First-principles data

We ran PBEsol on monoclinic Ag2PbSnS4 (C2/m, No. 12) (-0.8% uniaxial strain parallel to [100]) and found that its atomic volume is 20 Å^3/atom.

We ran PBEsol on orthorhombic PbSiGe6 (Amm2, No. 38) (+1.6% uniaxial strain parallel to [010]) and found that its atomic volume is 25 Å^3/atom.

We ran PBEsol on TiNbAl6 (C2/m) (-2.4% biaxial strain in the (100) plane) and found that its atomic volume is 15 Å^3/atom.

We ran PBE on tetragonal Sc2InN3 (I4/mmm, No. 139) and found that its atomic volume is 12 Å^3/atom.

We ran PBEsol on trigonal MgZn4O5 (P3m1, No. 156) (+2% uniaxial strain parallel to [1-100]) and found that its atomic volume is 12 Å^3/atom.

When hexagonal TaNb3N4 (P-6m2, No. 187) (-1.6% uniaxial strain parallel to [11-20]) is calculated with PET-MAD-S 1.6 (machine-learned potential), the atomic volume is 11 Å^3/atom.

When tetragonal LiScCoH5 (P4/nmm, No. 129) (ε_biax = +3% in the (001) plane) is calculated with PET-OMat-S (machine-learned potential), the atomic volume is 9 Å^3/atom.

Experiment gives AgAlS2 (P3m1) a volume of 18.14 Å³/atom (diffraction). We ran PBE+D3(BJ) on rhombohedral AgAlS2 (R3m, No. 160) and found that its atomic volume is 18 Å^3/atom.

We ran r²SCAN on rhombohedral GaAlNAs (R3m, No. 160) (ε_biax = -0.75% in the (0001) plane) and found that its atomic volume is 16 Å^3/atom.

We ran PBEsol on Na3Cl2Br (P-6m2) (-1.5% biaxial strain in the (0001) plane) and found that its atomic volume is 23 Å^3/atom.

We ran SevenNet-0 (machine-learned potential) on monoclinic SnSi4Ge5 (Cm, No. 8) and found that its atomic volume is 23 Å^3/atom.

We ran LDA on ScGaN2 (P3m1) (+4.5% biaxial strain in the (11-20) plane) and found that its atomic volume is 13 Å^3/atom.

We ran PBE on monoclinic Sn4Ge3 (C2/m, No. 12) and found that its atomic volume is 25 Å^3/atom.

We ran optB88-vdW on cubic Cs2AgAlCl6 (Fm-3m, No. 225) and found that its atomic volume is 27 Å^3/atom.

We ran PBEsol+D3 on tetragonal Ga3As2P (I-4m2, No. 119) and found that its atomic volume is 22 Å^3/atom.

When Li2TaNbO6 (R-3) (-0.8% biaxial strain in the (0001) plane) is calculated with PBEsol, the atomic volume is 10 Å^3/atom.